Computed values

Formula; Space group; Theory; Volume [Å^3/atom]; measured
yttrium selenide YSe; Immm, No. 71; PBEsol; 23.0; YSe (Fm-3m): volume = 23.76 Å³/atom (diffraction)
cubic perovskite CsCdF3; Pm-3m, No. 221; PBEsol; 17.9; -
ZnCdSc4O8; R3m; PBEsol; 12.6; -
Ga6TeS2Se3; P321; PBE+D3(BJ); 24.6; -
lithium copper bismuth oxide LiCuBi2O6; R32, No. 155; WC; 12.8; -
magnesium rhodium nickel carbide MgRhNi2C; P4/mmm, No. 123; PBEsol; 11.5; -
SnC2Si9; Cm, No. 8; PET-OMAD-S (machine-learned potential); 16.7; -
rutile IrO2; -; PBEsol; 10.5; volume = 10.68 Å³/atom (diffraction)
vanadium niobium nitride VNbN2; P-6m2, No. 187; PET-OMat-S (machine-learned potential); 9.9; -
intermetallic Fe2CoPt3Ni2; R3m, No. 160; PET-OMat-S (machine-learned potential); 13.2; -
antiperovskite Sr3NSb; -; r2SCAN; 28.0; -
SnGeO4; Cmmm, No. 65; MACE-MPA-0 (machine-learned potential); 11.1; -